Simulation summary

formula, symmetry, case, method, remark, result, measured
tetragonal PbGeAs2, I-42d, -, DFT-PBEsol, -, atomic volume 25.3 Å^3/atom, -
tetragonal Mn2Fe2Ni, I4mm, +1% uniaxial strain along [001], DFT (LDA), -, N(E) within ~0.2 eV of E_F 1.225 states/eV per atom; spin polarization near the Fermi level -37.21 %; maximum local spin moment 3.416 μB, -
FeSi, Pm-3m, +2% biaxial strain in the (110) plane, TPSS, -, strain-induced change in total energy 10.75 meV/atom; avg. in-plane stress (+ = tension) 8.203 GPa, -
tetragonal ordered Zn2Se0.5S0.5Po, I-4, +1% uniaxial strain along [110], DFT-PBEsol, -, atomic volume 25.4 Å^3/atom, -
monoclinic Pb5SnTe6, C2/m, -, N12, doubtful, effective mass of electrons 0.13 m_e, -
Li2Cu, I4/mmm, on the lattice of Ag2Cu, DFT-r2SCAN, -, basal-plane ρλ 8.682 10⁻¹⁶ Ω m²; (ρλ)_c 12.64 10⁻¹⁶ Ω m², -
rhombohedral Ga3B2NAs4, R3m, -, DFT-r2SCAN, -, crystal density 5.425 g/cc; mean nearest-neighbor separation 2.096 angstrom; a-axis length 3.592 angstrom; unit cell dimension c 44.73 angstrom, -
KRbZrClI3Br2, P1, -, DFT-r2SCAN, doubtful, effective mass of electrons 1.65 m_e, -
tetragonal ordered Na1.5Li0.5Se, P-4m2, -, LDA (VWN), -, computed smallest direct gap 2.069 eV, -
orthorhombic Hf2Nb2CN2, Imm2, -, BEEF-vdW, -, atomic volume 13.0 Å^3/atom, -
trigonal SnO2 (tin dioxide), P3221, -, DFT-PBEsol, -, computed band gap 1.70 eV, SnO2 (P42/mnm): band gap 3.6 eV (bulk)
cubic Rb2SiH6, Fm-3m, -, OFR2, -, enthalpy of formation -0.24 eV/atom, -
Ga3AsSb2, P3m1, -, rSCAN, -, N(E) within ~0.2 eV of E_F 0.020 states/eV per atom, -
monoclinic ordered Ta0.5Nb0.5Pt, C2/m, +1.6% biaxial strain in the (001) plane, PET-MAD-S 1.6 (machine-learned potential), -, atomic volume 16.6 Å^3/atom, -
monoclinic ordered MgVI0.5Br3.5, Cm, -, HISS, not the ground state, magnetization M 0.50 μB/atom, -
B2 LiPd, -, -, DFT-HSE06, -, atomic volume 13.2 Å^3/atom, volume 13.31 Å³/atom (diffraction)